Simulation summary

GGA-PBEsol predicts that half-Heusler YPdSb (F-43m) has a V/N of 23 A^3/atom. DFT-LDA predicts that zincblende Si₀.₅Ge₀.₅ (F4̄3m) (at a pressure of 4 GPa) has a V/N of 20 A^3/atom. MACE-MPA-0+D3(BJ) (machine-learned potential) predicts that MgScGaO₄ (R3m) (+0.5% [0001] uniaxial strain) has a V/N of 11 A^3/atom. PET-OMat-S (machine-learned potential) predicts that Sc₂Nb₂AuAg (P1) (P1 site ordering) has a V/N of 20 A^3/atom. SevenNet-l3i5 (machine-learned potential) gives wurtzite ZnO (P63mc) a V/N of 12 A^3/atom. As measured, ZnO (P63mc) has a volume of 11.90 Å³/atom (293 K, diffraction). GGA-PBE predicts that HfNbN2 (P4/mmm) has a V/N of 11 A^3/atom. r²SCAN predicts that D019 Ti3Ga (P63/mmc) (+1.5% uniaxial strain along [11-20]) has a V/N of 16 A^3/atom. As measured, unstrained Ti3Ga (P63/mmc) has a volume of 16.54 Å³/atom (diffraction). optB86b-vdW+U gives SnMgO₂ (P4mm) a V/N of 18 A^3/atom. PET-MAD-S 1.6 (machine-learned potential) predicts that ordered InP₀.₅Sb₀.₅ (P4̄m2) has a V/N of 30 A^3/atom. GGA-PBEsol predicts that TiSiC₂ (P3m1) (ε_biax = +1.6% in the (112̄0) plane) has a V/N of 12 A^3/atom. GGA-PBEsol gives L21 Cu₂NiSn a V/N of 13 A^3/atom. Measurements on Cu2NiSn (Fm-3m) find a volume of 13.26 Å³/atom (diffraction). CHGNet 0.3.0 (machine-learned potential) gives PtNi₂Al₃ (Fmm2) a V/N of 14 A^3/atom. SevenNet-0 (machine-learned potential) predicts that rhombohedral elemental antimony (R3̄m) (ε_biax = -1% in the (0001) plane) has a V/N of 32 A^3/atom. When unstrained Sb (R-3m) is measured, the volume is 29.99 Å³/atom (78 K, diffraction). r²SCAN gives ScTlSe₂ (R3̄m) (-2.4% [0001] uniaxial strain) a V/N of 26 A^3/atom. r²SCAN+rVV10 predicts that CsCl-type CoFe has a V/N of 11 A^3/atom. Experimentally, it has a volume of 11.66 Å³/atom (diffraction). SCAN predicts that YRuBi (F4̄3m) has a V/N of 24 A^3/atom.